Simulation summary

Ba₄Mg₃Cu (P4/mmm, #123)
functional: HSE06
remark: without LO-TO splitting
top zone-centre optical mode: 157 cm^-1

C₁₀H₁₀Br₆IN₂P (C2/m, #12)
functional: HSE06+D3(BJ)
remark: doubtful: it includes the strain energy of another functional's geometry
formation enthalpy: -0.15 eV/atom

MoMnCoZn (F-43m, #216)
functional: MACE-MPA-0 (machine-learned potential)
Voigt–Reuss–Hill shear modulus: 53.33 GPa
Hill-averaged Young's modulus: 145.3 GPa
C11: 200.4 GPa
C12: 164.7 GPa
C44: 106.3 GPa
Poisson's ratio (Voigt–Reuss–Hill average): 0.363

layered perovskite K₂SrTa₂O₇
functional: HSE06
unit-cell edge length a: 3.976 Å
cell parameter along the c axis: 21.86 Å
density ρ: 6.148 g/cm³
average nearest-neighbor distance: 2.145 Å
shortest O–X distance (X in the first shell): 1.846 Å
longest O bond length in the first coordination shell: 2.101 Å
measured: a = 3.986, c = 21.785 Å (diffraction)

Cu₂HgZrS₂Te₂ (C2, #5), uniaxial ε_[001] = -2.25%, ε⊥ = 0
functional: revPBE0
calculated minimum direct band gap: 1.851 eV

PtO (P4₂/m, #84)
functional: r2SCAN
unit-cell edge length a: 5.768 Å
cell parameter along the c axis: 5.847 Å
density ρ: 14.41 g/cm³
average nearest-neighbor distance: 2.067 Å
minimum nearest-neighbour distance for Pt: 2.055 Å
measured: PtO (P42/mmc): density 14.1 g/cm³

SbPS₂Se₂ (P1, #1)
functional: DD-r2SCANH
calculated electronic band gap: 1.81 eV

Cs₂BaClI₃ (Immm, #71)
functional: PET-OMat-S (machine-learned potential)
formation enthalpy: -1.90 eV/atom

In3Ag2Co2Sb3 (P3m1)
functional: PBEsol
remark: without LO-TO splitting
top zone-centre optical mode: 211 cm^-1

CuRu₄Ni₃ (P2/m, #10)
functional: PBEsol
Voigt–Reuss–Hill shear modulus: 126.2 GPa
Hill-averaged Young's modulus: 327.2 GPa
Poisson's ratio (Voigt–Reuss–Hill average): 0.296
vL (polycrystal): 6.303 km s⁻¹
polycrystalline shear wave velocity: 3.392 km s⁻¹
elastic-constant Debye temperature TD: 490.0 K

Mn4CuGaC2 (P-6m2)
functional: MACE-MPA-0 (machine-learned potential)
bulk elastic modulus: 126 GPa

rhombohedral Lu₆MoO₁₂, uniaxial ε_[0001] = -3%, ε⊥ = 0
functional: HSE06
calculated electronic band gap: 3.29 eV

Sc₄FeAl₃ (P4/mmm, #123), (001) biaxial strain, ε = +2.4%
functional: OFR2
atomic volume: 18.1 Å³ per atom

Sc₂RePt₃Si₄ (P-4m2, #115), with the lattice vectors of Y₂RePt₃Si₄
functional: r2SCAN
electronic density of states near the Fermi level (within about 0.2 eV): 0.387 states/eV per atom

WMo₅N₃ (P3m1, #156), (0001) biaxial strain, ε = +2%
functional: r2SCAN+SOC
calculated electronic band gap: 0.00 eV

BaMoBiO₆ (P312, #149), with the lattice vectors of BaMoSbO₆
functional: LAK
electronic density of states near the Fermi level (within about 0.2 eV): 0.306 states/eV per atom

NbTaSi₃C₅ (P3m1, #156)
functional: PBEsol
formation enthalpy: -0.03 eV/atom

Ru5Pt2Si2Ge2 (P3m1), at 20 GPa
functional: r2SCAN
(V − V0)/V0: -8.593 %

MnPt3Ni4 (P4/mmm)
functional: PBEsol
remark: not the ground state
lowest optical phonon frequency at Γ (imaginary shown as negative): 59.70 cm^-1

Y₂Ni₃MnGe₄ (P-4m2, #115)
functional: PBEsol
electronic density of states near the Fermi level (within about 0.2 eV): 0.541 states/eV per atom
largest atomic spin magnetic moment: 2.506 μ_B

ErZrCo₂ (Fm-3m, #225)
functional: PBEsol
remark: without LO-TO splitting
top zone-centre optical mode: 172 cm^-1

Ba₂LuBiO₆ (C2/m, #12)
functional: MACE-MPA-0 (machine-learned potential)
atomic volume: 15.9 Å³ per atom

HfZrW₄Mo₂C₆ (Pm, #6)
functional: PET-OMat-S (machine-learned potential)
atomic volume: 11.9 Å³ per atom

IrCo₅ (C2/m, #12)
functional: r2SCAN
electronic density of states near the Fermi level (within about 0.2 eV): 0.897 states/eV per atom
spin polarisation in the vicinity of the Fermi level: -59.93 %
largest atomic spin magnetic moment: 1.924 μ_B